Computed values

Formula; Symmetry; Case; expt.; Theory; Remark; Result
BiSb3Se2Te4; -; freestanding sheet, -0.5% biaxial strain in its plane; -; HSE06@PBE; -; calculated band gap 1.06 eV
Al2ScN3; P3m1; +1.5% uniaxial strain along [1-100]; -; PBEsol; -; electron band mass 0.82 m₀
HfZrO4; P21; +0.8% biaxial strain in the (100) plane; -; PBE; -; electron band mass 1.44 m₀
zinc-blende cadmium selenide; -; -; CdSe (P63mc): volume 28.05 Å³/atom (diffraction); PBE; -; mean atomic volume 29.4 Å3/atom
VMn2Cu3O6; Cm, No. 8; -; -; r²SCAN; -; magnetization M 0.00 Bohr magnetons per atom
ScZr3; Pm-3m, No. 221; +1.12% shear strain between [110] and [001]; -; PBE; -; "electronic DOS g(E_F) 1.624 states/eV per atom; strain-induced change in total energy 0.413 meV/atom; shear stress component 0.521 GPa"
Zr2N2ClBr; Pmm2, No. 25; on the lattice of Ti2N2ClBr; -; PET-OMat-S+D3(BJ) (machine-learned potential); without LO-TO splitting; maximum zone-center phonon frequency (no LO-TO splitting) 776 cm^-1
GaInSe2; R3m, No. 160; -; -; optB88-vdW; -; enthalpy of formation -0.53 eV atom⁻¹
silica (SiO2); Pna21, No. 33; -; SiO2 (quartz, P3121): band gap 9.0 eV (approximate); HSE06; -; calculated band gap 7.49 eV
Hf2ZrNbO8; P-4m2; -; -; MACE-MPA-0 (machine-learned potential); -; lowest optical phonon frequency at Γ (imaginary shown as negative) -36.23 cm^-1
monoclinic HfO2; P21/c; -; bulk modulus 195 GPa (X-ray diffraction under pressure); PBEsol; -; bulk modulus B_0 203 GPa
MgLi; P4/mmm, No. 123; -; -; vdW-DF; -; bulk modulus B_0 23 GPa
layered Li2MnO3; C2/m; -; ordered moment 2.296 μB (single crystal, for Mn, 10 K, single-crystal neutron diffraction); r²SCAN; -; largest local magnetic moment (spin contribution) 2.729 Bohr magnetons
MoW3Se8; Imm2, No. 44; +1.6% biaxial strain in the (010) plane; -; PBE+D3(BJ); -; "strain-induced change in total energy 6.848 meV/atom; mean in-plane stress (negative in compression) 3.461 GPa"
Cd3Zn2Mg3Se8; Pm, No. 6; on the lattice of Mg3Zn2Cd3S8; -; rSCAN; -; calculated band gap 1.63 eV
Cu3NiPt; P3m1, No. 156; -; -; LDA; doubtful: it includes the strain energy of another functional's geometry; enthalpy of formation 0.26 eV atom⁻¹